First-principles data

When AlIn2P2As (space group I-4m2) is calculated with GGA-PBEsol, the volume is 24.4 Å³ per atom. We ran BEEF-vdW on Al3In5As8 (space group Cm) and found that its volume is 27.5 Å³ per atom. We ran MS1 on BeTe (space group Fm-3m) and found that its volume is 18.8 Å³ per atom. We ran r²SCAN on Sc2InN3 (space group Immm) (+2% uniaxial strain along [100]) and found that its volume is 12.0 Å³ per atom. We ran r2SCAN-L on tetragonal yttrium disilicide (+1.5% biaxial strain in the (001) plane) and found that its volume is 19.2 Å³ per atom. Measurements on unstrained YSi2 (P6/mmm) find a volume of 17.71 Å³/atom (diffraction). When NiV (space group P2_1/m) (-0.8% uniaxial strain along [010]) is calculated with r2SCAN+rVV10, the volume is 11.5 Å³ per atom. We ran vdW-DF2 on GaMg3C (space group Pm-3m) and found that its volume is 17.6 Å³ per atom. When Al2Se5 (space group C2/m) (-1% uniaxial strain along [010]) is calculated with HSE06+D3(BJ), the volume is 23.1 Å³ per atom. When AgCo2Zr2 (space group Immm) is calculated with r²SCAN, the volume is 16.6 Å³ per atom. We ran MACE-MPA-0 (machine-learned potential) on PdMo (space group Pmma) and found that its volume is 15.3 Å³ per atom. We ran GFN1-xTB (tight binding) on SnSi3 (space group P-4m2) (+3% uniaxial strain along [100]) and found that its volume is 24.4 Å³ per atom. We ran r²SCAN on AuCaP (space group P6_3/mmc) and found that its volume is 20.8 Å³ per atom. In experiments on it, the volume is 20.47 Å³/atom (diffraction).